First-principles data

Q: What does r2SCAN+D3(BJ) give for BeHgZn2S4 [I-42m]?
A: The static dielectric constant is 10.4.

Q: What does PBEsol give for rhombohedral LaAlO3 [R-3c]?
A: The static dielectric constant is 27.1.
When it is measured, the static permittivity is 24 (perovskite, 300 K, length-dependent impedance measurement).

Task: estimate the PBEsol result for Mg3Te2S [Cc] (P = 0.5 GPa).
Answer: static dielectric constant 7.8

Q: What does PBEsol give for Ba2Ca2O2SeTe [P3m1]?
A: The static dielectric constant is 11.1.

Task: estimate the PBEsol result for ZnTiO3 [P-1] (+2% isotropic strain within the (001) plane).
Answer: static dielectric constant 26.6
Measurements on unstrained ZnTiO3 (R-3) find a static permittivity of 21 (ceramic, at microwave frequency).

Q: What does r2SCAN+D3(BJ)-ATM give for KYS2 [R-3m] (+2% isotropic strain within the (11-20) plane)?
A: The static dielectric constant is 11.2.

Task: estimate the PBEsol result for GeSe2O6 [P2_1/c] (+0.5% isotropic strain within the (100) plane).
Answer: static dielectric constant 8.4

Q: What does r2SCAN give for GaAlS3 [Cc] (under uniaxial strain of +1% in the [001] direction)?
A: The static dielectric constant is 8.5.

Q: What does r2SCAN give for Mg3MoO6 [R3]?
A: The static dielectric constant is 17.2.

Task: estimate the PBEsol result for Zn2ZrO4 [Pbam].
Answer: static dielectric constant 26.9

Q: What does r2SCAN+D3(BJ) give for Mg2HgZnS4 [P3m1]?
A: The static dielectric constant is 9.2.

Q: What does PBEsol give for Bi2OSe2 [Cmc21] (remark: doubtful)?
A: The static dielectric constant is 62.9.

Q: What does r2SCAN give for Ba3In2O6 [I4/mmm] (+2% biaxial strain in (110), no Poisson relaxation)?
A: The static dielectric constant is 27.7.

Q: What does r2SCAN+D3(BJ) give for Bi2SO6 [C2/c]?
A: The static dielectric constant is 37.3.

Q: What does PBEsol give for CsLiZnTe2 [I-4m2]?
A: The static dielectric constant is 10.9.

Task: estimate the r2SCAN result for Cs3KH4O4 [P1].
Answer: static dielectric constant 10.9

Q: What does r2SCAN give for Be2CdZnTe4 [P3m1]?
A: The static dielectric constant is 9.4.

Q: What does PBEsol give for CdIn2SiO6 [R3] (+2.25% isotropic strain within the (0001) plane)?
A: The static dielectric constant is 16.3.

Q: What does r2SCAN+D4 give for In2Ga2SSe3 [Pm] (remark: doubtful)?
A: The static dielectric constant is 9.1.

Task: estimate the r2SCAN+D3(BJ) result for CdAl2O4 [Pnma].
Answer: static dielectric constant 12.3

Task: estimate the PBEsol result for Rb2SrMgSb2 [P-4m2] (remark: doubtful).
Answer: static dielectric constant 13.7

Q: What does r2SCAN give for BeAl2Te3Se [P1] (under uniaxial strain of -3% in the [100] direction)?
A: The static dielectric constant is 9.0.

Task: estimate the PBEsol result for BeInAlSe4 [I-4].
Answer: static dielectric constant 10.1

Task: estimate the r2SCAN result for CsMgCuSe2 [Cmme].
Answer: static dielectric constant 8.3

Task: estimate the r2SCAN+D3(BJ) result for delafossite YCuO2 [R-3m] (under uniaxial strain of +2% in the [11-20] direction).
Answer: static dielectric constant 10.4

Q: What does PBEsol give for BaHOBr [P63mc]?
A: The static dielectric constant is 7.4.

Q: What does r2SCAN give for NaH [P63/mmc]?
A: The static dielectric constant is 9.2.

Q: What does r2SCAN give for K5H4Cl [Immm]?
A: The static dielectric constant is 8.1.

Task: estimate the r2SCAN result for ordered CdS0.75Se0.25 [P-4m2].
Answer: static dielectric constant 9.4

Task: estimate the r2SCAN result for BaMg3Se4 [P63/mmc].
Answer: static dielectric constant 18.0

Q: What does PBEsol give for CsLiPbF6 [P312]?
A: The static dielectric constant is 6.0.

Task: estimate the r2SCAN result for ordered MgSe0.5Te0.5 [I-42d] (+2.4% isotropic strain within the (001) plane).
Answer: static dielectric constant 7.3